First-principles data

formula & space group & experiment & functional & remark & highest zone-center phonon [cm-1] \\
\hline
Al5C3N & P63mc & highest zone-centre phonon = 855 cm⁻¹ (powder, Raman backscattering) & r2SCAN & without LO-TO splitting & 893 \\
monoclinic Mn$_{5}$La$_{4}$Si$_{4}$O$_{22}$ & #12 & - & r²SCAN+U & without LO-TO splitting & 1090 \\
trigonal BaGeTeO$_{6}$ & #149 & - & r2SCAN & without LO-TO splitting & 712 \\
AgInSnSe4 & Imma & - & r²SCAN+rVV10 & without LO-TO splitting & 227 \\
orthorhombic copper gallium oxide & #33 & CuGaO2 (rhombohedral delafossite, R-3m): highest zone-centre phonon = 729 cm⁻¹ (Raman spectroscopy) & r2SCAN & without LO-TO splitting & 702 \\
tetragonal magnesium acetylide & #136 & - & r2SCAN & has imaginary modes; without LO-TO splitting & 1978 \\
monoclinic yttrium pentaphosphate & #15 & - & r2SCAN & without LO-TO splitting & 1401 \\
orthorhombic In$_{2}$PdLa & #63 & - & r2SCAN & without LO-TO splitting & 153 \\